Simulation summary

Compound, Symmetry, Theory, Remark, Volume [Å^3/atom], measured
KNiCl3, "Pm-3m, No. 221", DFT-r2SCAN, not the ground state; doubtful, 21.1, KNiCl3 (P63cm): volume = 23.80 Å³/atom (diffraction)